Experimentally, Ta (P-421m) has a volume of 18.44 Å³/atom (295 K, diffraction). According to DFT (r2SCAN), A15 Ta has a volume of 18.5 Å³/atom. According to DFT (r2SCAN), the (110) inverse spinel MgIn2O4 surface (Imma, no. 74) (remark: may be polar) has a surface energy of 1.80 J/m2. At the DFT (r2SCAN) level, the (210) surface of BaPbHf2O6 (Fm-3m) shows a surface energy of 1.30 J/m2. According to r2SCAN+rVV10, monoclinic ordered Cs0.5K1.5SiAs2 (C2/m, no. 12) has an energy of formation of -0.59 eV/atom. According to a learned potential, on a structure that the potential relaxed and DFT didn't, trigonal In16WN18 (P3, no. 143) has a volume by a learned potential, on a structure that it relaxed and DFT didn't of 15.19 Å³ per atom, a formation energy by a learned potential, on a structure that it relaxed and DFT didn't of 0.065 eV per atom and an energy above rivals by a learned potential, on a structure that it relaxed and DFT didn't of 125 meV per atom. At the DFT (r2SCAN) level, the (023) orthorhombic HfTa2N4 surface (Cmcm, no. 63) shows a work function of 3.93 eV. According to r2SCAN+U, triclinic Cs4CoFe4AlGe6O24 (P-1, no. 2) has an energy of formation of -1.87 eV/atom. At the DFT (r2SCAN) level, rhombohedral Ba3MgO4 (R-3c, no. 167) shows an energy of formation of -2.68 eV/atom.